Compound & Space group & System & expt. & Theory & Remark & Result \\
\hline
cubic NaBeF3 & P213 & - & - & DFT-HSE06 & - & calculated bandgap 9.11 eV \\
rhombohedral RbFeF4 & R3m & - & - & DFT-r2SCAN & - & maximum magnetic moment on an individual atom 3.97 μB; volume magnetization μ0M 0.21 T; ferromagnetic stabilization energy relative to the lowest competing magnetic order -91 meV per magnetic atom \\
rhombohedral Zr6H7 & R3m & - & - & DFT-r2SCAN & - & formation enthalpy -0.41 eV/atom \\
cubic MgZn3O4 & Pm-3m & - & MgZn3O4 (alloy, P63mc): band gap 3.83 eV (film, optical absorption) & r2SCANh & - & calculated smallest direct gap 4.24 eV; calculated density 6.19 g/cc; E_hull (compound itself excluded from the hull) 72 meV atom⁻¹ \\
monoclinic SnMoO4 & P2/c & nonmagnetic calculation & - & DFT-r2SCAN & - & formation enthalpy -1.84 eV/atom \\
KNaSO4 & Ama2 & - & - & DFT-HSE06 & - & formation enthalpy -1.89 eV/atom \\
ZnCo2O4 & Fd-3m & - & - & DFT-r2SCAN & - & average volume per atom 9.3 A^3/atom \\
rhombohedral K2As & R-3m & - & - & DFT-HSE06 & - & calculated bandgap 0.53 eV \\
rhombohedral Th2Mn2Co15 & R-3m & - & - & DFT-r2SCAN & - & calculated density 9.67 g/cc; E_coh 4.79 eV/atom; Fermi-level density of states 0.68 per eV per atom \\
MnSnO2(OH)2 & Fdd2 & - & - & a study of an altermagnet's splitting in HSE06 (with r2SCAN+rVV10's k-mesh correction) & - & average altermagnetic spin splitting (HSE06) 0.048 eV \\
orthorhombic Cs2AuSb & Cmcm & - & - & DFT-PBE & - & calculated density 5.50 g/cc; E_hull (compound itself excluded from the hull) -67 meV atom⁻¹; E_coh 2.31 eV/atom \\
hexagonal Na2CuP & P63/mmc & - & - & HSE06 with spin-orbit coupling & - & SOC-included electronic gap at the HSE06 level 0.52 eV; signed inversion gap at the HSE06 level (positive if normal, negative if inverted) 0.52 eV \\
hexagonal ZrCo3Si2 & P6/mmm & - & - & DFT-r2SCAN & - & net magnetization 0.00 μB/atom \\
3R-AgScO2 & - & - & optical gap 3.8 eV (powder, diffuse reflectance) & GW (G₀W₀@r2SCAN) & - & calculated bandgap 3.70 eV \\
monoclinic CuMn(OH)2F2 & Cc & - & - & DFT-r2SCAN & - & formation enthalpy -1.65 eV/atom \\
LaV2Ru2Cu & Cmcm & - & - & r2SCAN+rVV10 & - & net magnetization 0.00 μB/atom \\
Rb3FeCl5 & Cmcm & - & - & r2SCAN+rVV10 & - & average volume per atom 27.5 A^3/atom \\
orthorhombic TlTaB2O6 & Pmn21 & - & - & DFT-HSE06 & - & net magnetization 0.00 μB/atom \\
rhombohedral RbTiTe2 & R3m & - & - & r2SCAN+rVV10 & the magnetic order is undecided & maximum magnetic moment on an individual atom 0.90 μB; volume magnetization μ0M 0.00 T; ferromagnetic stabilization energy relative to the lowest competing magnetic order 0.0 meV per magnetic atom \\
triclinic NiCoMn2Se4 & P1 & - & - & DFT-r2SCAN & - & average volume per atom 22.6 A^3/atom \\
hexagonal WReB4 & P-6m2 & - & - & DFT-PBE & - & average volume per atom 9.4 A^3/atom \\
monoclinic Na2CdS2 & P2/m & - & - & r2SCAN+rVV10 & - & formation enthalpy -1.10 eV/atom \\
orthorhombic Sr2ThO4 & Pbam & compare: mixture & - & DFT-PBE & - & volume per atom (PBE) 17.35 A^3/atom; energy of formation calculated with the PBE functional -3.204 eV/atom \\
monoclinic PdI2Br & C2/m & - & - & r2SCAN+rVV10 & - & net magnetization 0.00 μB/atom \\